DFT results

compound & symmetry & system & experimental value & method & remark & result \\
\hline
Na$_{2}$Al$_{2}$O(BO$_{3}$)$_{2}$ & P$\bar{3}$1c & - & density 2.532 g/cm³ (trigonal, powder, calculated from X-ray cell, X-ray Rietveld refinement) & r2SCAN & - & mass density 2.53 g/cm³; energy relative to competing phases 11 meV atom⁻¹; cohesive energy (E$_{coh}$) 5.97 eV per atom \\
Ac$_{2}$PbTe & R$\bar{3}$m & - & - & r2SCAN & - & E$_{f}$ -1.3 eV per atom \\
Tl$_{3}$ZnF$_{5}$ & P1 & - & - & r2SCAN & - & energy relative to competing phases 46 meV atom⁻¹ \\
AsPSe3 & P21/c & - & - & r2SCAN+rVV10 & - & cell volume per atom 26 Å³ per atom \\
ThIr5 & P6/mmm & - & volume 17.51 Å³/atom (diffraction) & r2SCAN+rVV10 & - & cell volume per atom 17 Å³ per atom \\
LuYHg$_{2}$ & Fm$\bar{3}$m & - & - & r2SCAN & - & magnetic moment per atom 0.0 μB per atom \\
β-MoB2 & R-3m & (10-14) surface & - & r2SCAN+rVV10 & - & vacuum work function 4.8 eV \\
4H-SiC, doped with 10^19.6 cm⁻³ Al, grown at 1950 °C with anion share 0.5 and 10^−1 bar of hydrogen & - & - & - & r2SCAN & hydrogen from H2 or its compound with the anion, whichever gives it the lower chemical potential & log10 p (cm^-3) 18.86; acceptor ionization energy 0.160 eV; μ − μ$_{sat}$ -0.687 eV \\
lithium beryllium silicate & I$\bar{4}$ & - & Li2BeSiO4 (Pc): volume 8.88 Å³/atom (diffraction) & r2SCAN & - & cell volume per atom 9 Å³ per atom \\
TlThN & P4/nmm & - & - & r2SCAN & - & cell volume per atom 24 Å³ per atom \\
CuBe$_{2}$O$_{2}$F & Cmc2$_{1}$ & - & - & r2SCAN & - & magnetic moment per atom 0.0 μB per atom \\
La$_{3}$Bi & Pm$\bar{3}$m & - & - & PBE & - & magnetic moment per atom 0.0 μB per atom \\
CsLiH2 & Fd-3m & - & - & r2SCAN & - & E$_{f}$ -0.3 eV per atom \\
CaLuRh$_{2}$(331) & Fm$\bar{3}$m & - & - & r2SCAN & - & surface energy γ 1.4 J m-2 \\
Th$_{2}$Ge$_{2}$As & I4/mmm & - & - & r2SCAN+rVV10 & - & magnetic moment per atom 0.0 μB per atom \\
AcPd$_{2}$B & Cmcm & - & - & r2SCAN & - & E$_{f}$ -0.5 eV per atom \\